First-principles data

Q: What does PET-MAD-S 1.6 (machine-learned potential) give for SnSi2C3 in Imm2?
A: The lowest optical phonon frequency at Γ (imaginary shown as negative) is 198.7 cm-1.

Q: What does MACE-MPA-0 (machine-learned potential) give for neutral Ba<sub>Sr</sub> in BaSr<sub>2</sub>Ti<sub>3</sub>O<sub>9</sub> in P4/mmm, #123 (30-atom cell, μ<sub>i</sub> = μ<sub>i</sub>(pure element))?
A: The ΔE<sub>f</sub> is 0.4 eV.

Q: What does PBE give for Te<sub>P</sub> in cobalt triphosphide skutterudite (8.33% Te-doped)?
A: The lattice constant a is 7.857 Å, the average distance from the dopant site to its 4 nearest neighbors is 2.467 Å and the relative change in mean atomic volume is 5.460 %.

Task: estimate the PBEsol+D3(BJ) result for the (11-20) facet of MgHg<sub>2</sub>STe<sub>2</sub> in P3m1, #156 (thickness t = 6.7 Å).
Answer: valence band maximum below the vacuum level 5.4 eV

Q: What does PBE give for LaYAl2O6 in R32?
A: The frequency of the highest optical mode at Γ in the computed cell is 728.5 cm-1.

Q: What does PBE+D3(BJ) give for a 2D slab of MoSSe in P-3m1, #164 (2-layer stack)?
A: The valence band maximum below the vacuum level is 4.6 eV.

Q: What does vdW-DF give for the (0001) surface of alpha-quartz SiO2 in P3221 (5.5 Å film)?
A: The valence band maximum below the vacuum level is 8.5 eV.
In experiments on SiO2 (amorphous), the ionisation energy is 9.4 eV.

Task: estimate the LDA result for the (110) surface of MnS in Fm-3m (6.8 Å film).
Answer: average nearest-neighbor distance 2.300 Å, geometric slab thickness excluding atomic radii 5.002 Å and minimum interatomic distance 2.261 Å

Q: What does HSE06 give for the (11-20) facet of BaHfN<sub>2</sub> in R3m, #160 (thickness t = 9.1 Å)?
A: The calculated smallest valence-to-conduction band gap at the same k-point is 1.259 eV.
In experiments on bulk BaHfN2 (P4/nmm), the smallest direct gap is 2.18 eV (298 K, diffuse reflectance).

Q: What does PBEsol give for the (001) surface of Ni2Cu3 in C2/m (15.9 Å film)?
A: The total magnetic moment per atom is 0.1 Bohr magnetons per atom.

Task: estimate the PBE result for the (10-10) facet of 2H-carborundum in P6<sub>3</sub>mc, #186 (H-terminated 10.6 Å slab).
Answer: electron affinity (EA) 2.3 eV

Task: estimate the LDA result for Mg<sub>3</sub>Cd<sub>4</sub>Hg<sub>2</sub>Zn<sub>3</sub>S<sub>12</sub> in P31m, #157 (remark: doubtful: it includes the strain energy of another functional's geometry).
Answer: formation enthalpy -0.8 eV atom⁻¹

Q: What does PBE give for a (100) film of GaAlN2 (about 10 Å thick ({11-20} on the underlying hexagonal axes), with Sc for the outermost Al)?
A: The valence band maximum below the vacuum level is 4.4 eV.

Q: What does rev-vdW-DF2 give for beta-tritin tetranitride in P6<sub>3</sub>/m, #176 (remark: doubtful: the gap is so narrow that the bands may be inverted)?
A: The hole effective mass m<sub>h</sub>* harmonically averaged over directions is 3.669 m0.

Task: estimate the PBE result for a (010)-oriented slab of CoNiSi<sub>2</sub> (~12 Å thick, indexed on the ordered crystal's axes, outermost Co replaced by Pt).
Answer: work function 4.6 eV

Task: estimate the r2SCAN result for the (100) facet of IrPtGe<sub>2</sub> in Pmn2<sub>1</sub>, #31 (thickness t = 7.4 Å).
Answer: average nearest-neighbor distance 2.435 Å, geometric slab thickness excluding atomic radii 5.735 Å and minimum interatomic distance 2.408 Å

Task: estimate the RPBE result for Te in Pm-3m.
Answer: average volume per atom 34 Å³ per atom
As measured, Te (P3121) has a volume of 33.94 Å³/atom (diffraction).

Q: What does RPBE give for Bi substituting for Sn in SnSi2 in I-4m2 (1 in 10) (remark: doubtful: it includes the strain energy of another functional's geometry)?
A: The ΔE<sub>sub</sub> is 1.1 eV.

Q: What does r2SCAN+SOC give for CuPt-type GaAs<sub>0.5</sub>Sb<sub>0.5</sub> (remark: doubtful)?
A: The D(E) averaged from about 0.4 eV below to about 0.4 eV above E<sub>F</sub> is 0.021 states/eV per atom.

Task: estimate the PET-OMAD-S (machine-learned potential) result for neutral Te<sub>i</sub> in Pb<sub>4</sub>SnS<sub>4</sub>Te in Cm, #8 (30-atom cell, μ<sub>i</sub> = μ<sub>i</sub>(pure element)).
Answer: ΔE<sub>f</sub> 2.3 eV

Q: What does HSE06 give for WMo<sub>2</sub>S<sub>6</sub> in Cm, #8?
A: The calculated smallest valence-to-conduction band gap at the same k-point is 1.458 eV.

Q: What does PBE0@PBE give for Na3PS4 in I-43m?
A: The calculated smallest valence-to-conduction band gap at the same k-point is 4.101 eV.
In experiments on Na3PS4 (P-421c), the band gap is 4.05 eV (powder, UV-vis diffuse reflectance).

Task: estimate the PBE result for the (100) facet of Ni<sub>2</sub>Cu<sub>5</sub> in C2/m, #12 (thickness t = 4.0 Å).
Answer: surface energy γ 1.9 J/m²

Q: What does r2SCAN+rVV10 give for the (11-20) facet of ordered AlAs<sub>0.5</sub>Sb<sub>0.5</sub> in R3m, #160 (thickness t = 8.4 Å)?
A: The valence band maximum below the vacuum level is 5.3 eV.